With r2SCAN meta-GGA, we obtain for TiVH3 [R3m] a G-modulus of 55 GPa and an elastic modulus (E) of 145 GPa. Calculations on CsY4BiTe4 [R3m] with r2SCAN meta-GGA yield a G-modulus of 23 GPa and an elastic modulus (E) of 60 GPa. With r2SCAN meta-GGA, we obtain for TlInF6 [R-3] a G-modulus of 17 GPa and an elastic modulus (E) of 42 GPa. Calculations on Lu4Zr3O12 [P-1] with r2SCAN meta-GGA yield a G-modulus of 82 GPa and an elastic modulus (E) of 212 GPa. With r2SCAN+rVV10, we obtain for ZnB2Se4 [Pc] a G-modulus of 47 GPa and an elastic modulus (E) of 116 GPa. Calculations on VO(BO3) [R3m] with r2SCAN+U yield a G-modulus of 14 GPa and an elastic modulus (E) of 36 GPa. Calculations on CaCoTi2O6 [P42/nmc] with r2SCAN+U yield a G-modulus of 118 GPa and an elastic modulus (E) of 298 GPa. Calculations on GdCuO2 [R-3m] with r2SCAN meta-GGA yield a G-modulus of 33 GPa and an elastic modulus (E) of 90 GPa. Calculations on HfTiNb2O6N2 [P-1] with r2SCAN meta-GGA yield a G-modulus of 95 GPa and an elastic modulus (E) of 251 GPa. With r2SCAN meta-GGA, we obtain for BaLa2Mn4As4O2 [I4/mmm] a G-modulus of 37 GPa and an elastic modulus (E) of 93 GPa. With DFT (PBEsol), we obtain for MgNiH3 [Pm-3m] a G-modulus of 45 GPa and an elastic modulus (E) of 119 GPa. With r2SCAN meta-GGA, we obtain for MgRhGa [P-3m1] a G-modulus of 47 GPa and an elastic modulus (E) of 124 GPa. Calculations on La5YO6Te3 [Imm2] with r2SCAN+rVV10 yield a G-modulus of 38 GPa and an elastic modulus (E) of 98 GPa. Calculations on CdCr2Te3 [I-4m2] with r2SCAN+rVV10 yield a G-modulus of 6 GPa and an elastic modulus (E) of 16 GPa. Calculations on LiMn3Ge2Te6 [C2/m] with r2SCAN meta-GGA yield a G-modulus of 29 GPa and an elastic modulus (E) of 72 GPa. Calculations on MnCu7 [C2/m] with r2SCAN meta-GGA yield a G-modulus of 57 GPa and an elastic modulus (E) of 151 GPa. Calculations on Ca3Ta2N4 [P-3m1] with DFT (PBEsol) yield a G-modulus of 39 GPa and an elastic modulus (E) of 107 GPa. With r2SCAN meta-GGA, we obtain for HgAs2 [Pna21] a G-modulus of 21 GPa and an elastic modulus (E) of 54 GPa. Calculations on YCuO3 [Pnma] with r2SCAN+U yield a G-modulus of 67 GPa and an elastic modulus (E) of 174 GPa. Calculations on RbSnBi [Pnma] with r2SCAN meta-GGA yield a G-modulus of 5 GPa and an elastic modulus (E) of 13 GPa. With DFT (PBEsol), we obtain for Cr3TcB8 [Pm] a G-modulus of 237 GPa and an elastic modulus (E) of 565 GPa. Calculations on CsCl-type iron monosilicide with r2SCAN meta-GGA yield a G-modulus of 139 GPa and an elastic modulus (E) of 355 GPa. Measurements on FeSi (P213) find a shear modulus of 116.5 GPa (ultrasonic interferometry with synchrotron X-rays) and a Young's modulus of 312 GPa (polycrystal, 273 K, flexural resonance). Calculations on Rb2BeSnTe4 [C2/c] with r2SCAN+rVV10 yield a G-modulus of 9 GPa and an elastic modulus (E) of 23 GPa. Calculations on ZnNiO2 [R-3m] with r2SCAN+U yield a G-modulus of 85 GPa and an elastic modulus (E) of 225 GPa.